DFT results

formula & symmetry & system & theory & remark & result & observed \\
\hline
NbTi2Ru & P4/mmm & - & r2SCAN & - & N(E) within ~0.2 eV of E$_F$ 0.828 states/eV per atom; ⟨v$_F$⟩ 3.979 10⁵ m/s; ħω_p (directional average) 5.049 eV; unscreened plasma energy in the basal plane 5.634 eV; bare c-axis plasma frequency ω$_p$,c 3.606 eV; direction-averaged resistivity scaling figure of merit (ρ$_{0λ}$) 9.060 10⁻¹⁶ Ω m² & - \\
Sc$_2$InAlN$_4$ & No. 160 & (0001) plane strained biaxially by +2.25% & r2SCAN & - & elastic strain energy 16.38 meV per atom; average in-plane stress (tensile positive) 10.55 GPa & - \\
LaYRu4 & F-43m & - & HSE06 & - & theoretical electronic band gap 0.00 eV & - \\
ZnAl2TiO6 & R3 & - & LDA+U & - & B$_0$ 229 GPa & - \\
Nb$_{10}$SnPb & No. 12 & -0.75% strain applied along the [100] axis & HSEsol & - & N(E) within ~0.4 eV of E$_F$ 0.615 states/eV per atom; elastic strain energy 0.568 meV per atom; uniaxial stress (tension positive) -1.159 GPa & - \\
LaIrIn$_3$ & No. 107 & - & HSE06 & - & N(E) within ~0.2 eV of E$_F$ 0.493 states/eV per atom; Voigt–Reuss–Hill shear modulus 26.27 GPa; Young's modulus (Voigt–Reuss–Hill average) 70.88 GPa; elastic tensor component C$_{11}$ 106.7 GPa; elastic tensor component C$_{12}$ 68.41 GPa; elastic tensor component C$_{13}$ 61.27 GPa & - \\
KTlGe & No. 187 & - & HSE06 & - & theoretical electronic band gap 0.00 eV & - \\
La$_3$Y$_3$Zn$_3$AlIn$_2$ & No. 44 & - & MACE-MPA-0 (machine-learned potential) & - & V/N 26.4 Å³ per atom & - \\
Cu$_3$InAl$_2$ & No. 123 & - & optB88-vdW & doubtful: it relaxed to a cell whose proportions differ from the given one's by over 8% & theoretical electronic band gap 0.00 eV & - \\
Ag$_2$CdSiTe$_4$ & No. 121 & - & HSE06 & - & theoretical smallest valence-to-conduction band gap at the same k-point 1.104 eV & - \\
rutile GeO2 & P42/mnm & -0.8% uniaxial strain along [001] & PBEsol+D3(BJ) & - & V/N 9.4 Å³ per atom & unstrained GeO2 (P42/mnm): volume = 9.26 Å³/atom (diffraction) \\
PdPt3Te4 & C2/m & - & r2SCAN & - & V/N 21.9 Å³ per atom & - \\
W2IrNi & Pmm2 & +3% uniaxial strain along [100], other dimensions held & HSE12s & - & theoretical electronic band gap 0.00 eV & - \\
Al$_3$InP$_4$ & No. 8 & - & r2SCAN & - & mean interatomic distance between indium and its 4 nearest neighbouring atoms 2.511 Å; mean interatomic distance between aluminum and its 4 nearest neighbouring atoms 2.385 Å & - \\
Cd$_5$Se$_3$Te$_2$ & No. 160 & - & r2SCAN & - & lowest q = 0 optical phonon frequency ν$_{opt}$ (minus sign if imaginary) 21.24 cm⁻¹ & - \\
TaP$_2$ & No. 71 & - & r2SCAN+rVV10 & - & N(E) within ~0.2 eV of E$_F$ 0.118 states/eV per atom & - \\